DFT results

HSE12s predicts that Nb3Ru4In in R-3m, no. 166 (+0.75% biaxial strain parallel to (0001)) has a calculated energy gap of 0.0 eV. MS2 gives thallium(I) hexafluoroantimonate in R-3, no. 148 a hole effective mass (harmonic mean over directions) of 3.416 m_e and an energy difference ΔE with respect to the R-3m phase of -1.59 meV per atom. HSE06 gives W5Co in Cmmm, no. 65 (uniaxial strain ∥ [100]: -2.25%) a near-Fermi-level density of states (DOS, window half-width ≈ 0.2 eV) of 0.369 states/eV per atom, a spin polarisation in the vicinity of the Fermi level of 15.38 % and a largest atomic spin magnetic moment of 2.067 Bohr magnetons. HSE06 predicts that LiSc2NbO6 in R3, no. 146 has a calculated lowest direct band-gap energy E_dir of 5.624 eV and a median energy of optical excitations of 10.01 eV. r2SCAN predicts that Cr4Mn2CAs in P-3m1, no. 164 has a B0 of 200 GPa. MACE-MPA-0 (machine-learned potential) gives stannic oxide in I4/m, no. 87 a mean atomic volume of 16 A^3/atom. When SnO2 (P42/mnm) is measured, the volume is 11.92 Å³/atom (diffraction). PBEsol gives Zr5WZn2 in I4/mmm, no. 139 (-3% biaxial strain parallel to (110)) a mean atomic volume of 19 A^3/atom. HSE06@PBE gives ordered Zn0.5Hg0.5S in P3m1, no. 156 (at p = 2 GPa) a calculated energy gap of 1.5 eV. SevenNet-0 (machine-learned potential) predicts that Ag7Au in C2/m has a softest optical mode frequency at q = 0 (negative if unstable) of 41.80 cm-1. r2SCAN gives Ba2Bi2S7 in Imma, no. 74 a formation energy per atom of -0.9 eV per atom. r2SCAN predicts that V6CrMn in Cmmm, no. 65 (at p = 5 GPa) (remark: doubtful) has a b lattice parameter of 8.028 Å. HSE06 predicts that Ag5In2 in Cccm (remark: doubtful: it includes the strain energy of another functional's geometry) has a formation energy per atom of 0.0 eV per atom. PBEsol predicts that Pd2CuSn in Fm-3m, no. 225 has a formation energy per atom of -0.4 eV per atom. r2SCAN gives Nb2FeIr3 in Cmmm a near-Fermi-level density of states (DOS, window half-width ≈ 0.2 eV) of 0.470 states/eV per atom, a spin polarisation in the vicinity of the Fermi level of -29.31 %, a G_Hill of 127.3 GPa, a Hill Young's modulus EH of 329.3 GPa, a largest atomic spin magnetic moment of 2.472 Bohr magnetons and a polycrystalline Poisson's ratio ν (Hill average) of 0.293. r²SCAN0 gives K2LiScBr6 in I4/m (+0.75% biaxial strain in the (001) plane) a calculated lowest direct band-gap energy E_dir of 5.581 eV. MS-B86bl gives UCu2As2 in P-3m1, no. 164 a calculated energy gap of 0.0 eV.